DFT results

Crystal; Space group; Case; expt.; Theory; V/N [Å³ per atom]
hexagonal ReS4V; P-6m2; -; -; PBE+D3(BJ); 16.2
PbSiGe6; Amm2; +1.6% uniaxial strain along [010]; -; PBEsol+D3; 24.5
hexagonal CMo2N2Nb; P-6m2; -; -; PBEsol; 10.2
VW4Ge3Si7; Cm; -; -; PBEsol; 13.7
monoclinic ordered GaP0.25As0.5Sb0.25; Pm; -; -; PBE; 24.5
GeBi2Te4; R3m; +1.5% biaxial strain in the (0001) plane; unstrained GeBi2Te4 (R-3m): volume = 29.61 Å³/atom (diffraction); rVV10; 34.6
TiSO5; Pnma; -; volume = 12.95 Å³/atom (298 K, diffraction); r2SCAN; 13.7
orthorhombic CoF8Mg3; Cmmm; +2% isotropic strain within the (100) plane; -; MACE-MPA-0 (machine-learned potential); 12.0
SrAuAs; P63/mmc; +1.5% biaxial strain in the (10-10) plane; -; PBE; 26.0
IrPtSi4; R-3m; at 2 GPa; -; PBE; 15.7
trigonal C2Si; P3m1; -2.4% isotropic strain within the (0001) plane; -; Tersoff (force field); 8.9
HfTiN; Cmmm; -; -; PBE; 13.9
orthorhombic ordered Hf0.5Ti0.5O2; Pmn2_1; -; -; PBE; 11.7
simple cubic arsenic; -; -; As (R-3m): volume = 21.33 Å³/atom (78 K, diffraction); PBE; 20.4
η2-AlCu; C2/m; +2.4% uniaxial strain along [001]; unstrained AlCu (C2/m): volume = 14.03 Å³/atom (diffraction); LDA; 13.3
trigonal ordered Mg0.5Zn0.5O; P3m1; P3m1 configuration, 12% heteroatomic pairs; -; LDA; 11.6